DFT results

* TeBr (P-1): rev-vdW-DF2 (remark: doubtful: it relaxed to a cell whose proportions differ from the given one's by over 8%) hole mass (harmonic mean over directions) 1.569 m_e
* VRu2Ga (Fm-3m): BLYP density of states within about 0.4 eV of the Fermi level 0.361 states/eV per atom
* PbHg3Te4 (P-43m): BEEF-vdW energy of formation -0.06 eV per atom
* B₅Al₃PSb₇ (Pmm2), ε = -2.4% along [100], all other strain components zero: WC density of states within about 0.4 eV of the Fermi level 0.097 states/eV per atom
* Ba₂BiSb₃O₈ (Cm): rSCAN calculated band gap 3.32 eV
* MgHg₇Te₈ (I-42m): PET-OMAD-S (machine-learned potential) (remark: without LO-TO splitting) top optical phonon 237 cm⁻¹
* FeNiPt₂ (P-1): EAM (force field) shear modulus (Hill average) 52.88 GPa, Young's modulus (Hill average) 146.4 GPa, Poisson's ratio (Hill average) 0.384, longitudinal speed of sound in a polycrystal 4.122 km/s, transverse speed of sound in a polycrystal 1.787 km/s, elastic Debye temperature 257.9 K
* SrAgCl₆ (R-3m): LDA (remark: doubtful: it relaxed to a cell whose proportions differ from the given one's by over 8%) density of states within about 0.2 eV of the Fermi level 0.357 states/eV per atom
* VCrFe4Pt18 (I4/mmm), -1.6% biaxial strain in the (001) plane: PET-OMat-S (machine-learned potential) (remark: not the ground state) volume 14.7 Å³ per atom
* MnFeNi6 (P4/mmm): MEAM (force field) volume 11.3 Å³ per atom
* Hf₃Co₂Ru₂Si₅ (Pmm2): MACE-MPA-0 (machine-learned potential) energy of formation -0.57 eV per atom
* Mn2GeSn (P4/mmm): LDA (remark: not the ground state; doubtful: it relaxed to a cell whose proportions differ from the given one's by over 8%) net moment 0.44 μB per atom
* PtAu₂InBi (P3m1): HSE06 volume 24.8 Å³ per atom
* orthorhombic tridymite (SiO2) (C2221), +2% uniaxial strain along [100], other dimensions held: MS-B86bl calculated smallest direct gap 6.237 eV [measured: unstrained SiO2 (P42/mnm): optical gap = 8.75 eV (single crystal, 290 K, optical absorption threshold)]
* Mg₄Rh₈Al₃Si (Pm-3m): OFR2 (remark: doubtful: it includes the strain energy of another functional's geometry) energy of formation -0.81 eV per atom
* Sr₂PbS₃ (Immm): GGA-PBEsol transverse speed of sound in a polycrystal 2.519 km/s, elastic Debye temperature 280.1 K